| crystal | symmetry | system | theory | remark | result | measured |
|---|---|---|---|---|---|---|
| SrCrO3 | P4/mmm | - | DFT-r2SCAN | - | formation enthalpy -2.7 eV per atom | - |
| LuCdAsSe | P3m1 | - | DD-r2SCANH with spin-orbit coupling | - | theoretical energy gap 1.8 eV | - |
| As2P2S7 | P21/c | (10-1) surface | r2SCAN+rVV10 | - | surface formation energy 0.2 J/m^2 | - |
| Sr10As2Se7 | P-1 | (01-1)-oriented surface | DFT-r2SCAN | may be polar | surface formation energy 0.8 J/m^2 | - |
| B2AsP | I-42d | - | DD-RSH-CAM with spin-orbit coupling | - | theoretical smallest vertical gap relative to the band gap E_g, both from DD-RSH-CAM 0.19 eV | - |
| MnNiSi | F-43m | - | DFT-r2SCAN | - | maximum magnetic moment on an individual atom 3.29 Bohr magnetons; μ_0M 0.91 T; magnitude of the spin polarization at the Fermi level 21 %; E(lowest non-FM order) − E(FM) 145 meV per magnetic atom | MnNiSi (phase not stated): saturation moment per atom 0.837 μB (4.2 K, at 21.6 kOe) |
| Cu(HSO4)2 | P2_1/c | - | r2SCAN+U+rVV10 | - | crystallographic density D_x 3.00 g cm⁻³; energy above the convex hull of competing phases 2 meV atom⁻¹ | - |
| LaSi | Cmcm | - | r2SCAN, with faces that a learned potential relaxed and DFT didn't | - | formation energy of a 5 nm nanoparticle from MLIP-relaxed slabs (no DFT relaxation) -0.571 eV per atom | - |
| BaSi(BO3)2 | R-3c | - | DFT-r2SCAN | - | theoretical energy gap 5.6 eV | - |
| AgCu2SbTe4 | I-42m | - | DFT-HSE06 | - | theoretical energy gap 0.0 eV | - |
| BaZrSe3 | Pnma | - | vdW-DF3-opt2 | - | net magnetization 0.0 μB per atom | - |
| half-Heusler MgCuSb | F-43m | - | DFT-r2SCAN | - | volume per atom 20 Å³/atom | volume 19.55 Å³/atom (diffraction) |
| Pb2Hf2Ge11O30 | P-31m | - | r2SCAN+rVV10 | - | net magnetization 0.0 μB per atom | - |
| Ba15LaAcSn15O48 | R3 | - | B3LYP | - | volume per atom 15 Å³/atom | - |
| CsRb2Bi2Nb3O12 | R32 | - | DFT-r2SCAN | - | volume per atom 20 Å³/atom | - |
| Al4PS3Cl3 | R-3m | - | DFT-HSE06 | - | theoretical minimum direct band gap 3.15 eV | - |
| CsCdAs | P4/nmm | - | r2SCAN+rVV10 | - | shear elastic modulus 16 GPa; E 39 GPa | - |
| DyBO3 | R-3c | (10-14)-oriented surface | DFT-r2SCAN | - | surface formation energy 0.9 J/m^2 | - |
| zinc-blende AlP | F-43m | - | HSE06 with spin-orbit coupling where it matters, averaged at 300 K, over all directions | - | average hole effective mass (HSE06) 0.68 m0 | - |
| Ca4Al2Sb2Se3 | R-3m | - | DFT-r2SCAN | - | net magnetization 0.0 μB per atom | - |
| Bi2O3 | P-4 | - | DFT-HSE06 | - | theoretical minimum direct band gap 0.74 eV | Bi2O3 (β, tetragonal, P-421c): band gap 2.58 eV |
| Cu7GaAl6O14 | R-3 | - | DFT-r2SCAN | - | net magnetization 0.0 μB per atom | - |
| Lu2UTiO8 | C2 | - | DFT-HSE06 | - | volume per atom 12 Å³/atom | - |
| wurtzite MgSe | - | - | DFT-r2SCAN | - | compression modulus 50 GPa | MgSe (Fm-3m): bulk modulus 62.8 GPa (powder, energy-dispersive X-ray diffraction under pressure) |